Simulation summary

Mg2Hg2SSe3 (space group R3m), +0.75% uniaxial strain along [1-100] / r2SCAN / volume 27.0 Å³/atom
Mg2Cd5Te7 (space group R3m), +1.5% (0001) biaxial strain / PET-MAD-S 1.6 (machine-learned potential) / volume 35.3 Å³/atom
AuGaSe2 (space group Ibam) / rev-vdW-DF2 / volume 23.0 Å³/atom
Ti3VN4 (space group Cmmm), -1.5% biaxial strain in the (001) plane / GFN1-xTB (tight binding) / volume 8.4 Å³/atom
L12 TaCo3, uniaxially strained by +1.5% along [111] / r2SCAN / volume 11.8 Å³/atom; vs expt.: unstrained TaCo3 (Pm-3m): volume 12.36 Å³/atom (diffraction)
BeLi2SiTe4 (space group I-42m) / r2SCAN / volume 27.2 Å³/atom
NpAsSe (space group P4/nmm) / OFR2 / volume 21.9 Å³/atom
K2LiAgBr2Cl2 (space group Pmm2) / PBEsol / volume 27.3 Å³/atom
Zr3MnPd4 (space group P4/mmm) / MACE-MPA-0 (machine-learned potential) / volume 17.6 Å³/atom
PtNi2CuTi4 (space group P4mm) / MACE-MPA-0 (machine-learned potential) / volume 14.3 Å³/atom
AgZn2GaO4 (space group I-42m) / r2SCAN / volume 12.7 Å³/atom
Cs3O4F (space group I4/mmm), at 8 GPa / PBEsol / volume 18.9 Å³/atom
Sc2O3 (space group R3m) / PBEsol / volume 12.1 Å³/atom; vs expt.: Sc2O3 (Ia-3): volume 11.92 Å³/atom (diffraction)
D022 VPt3 / r²SCAN+rVV10 / volume 14.6 Å³/atom; vs expt.: volume 14.58 Å³/atom (diffraction)
2H-WTe2 (space group P63/mmc) / rev-vdW-DF2 / volume 25.6 Å³/atom
Ir2Ni2Ge3Si (space group Pm) / LDA / volume 14.0 Å³/atom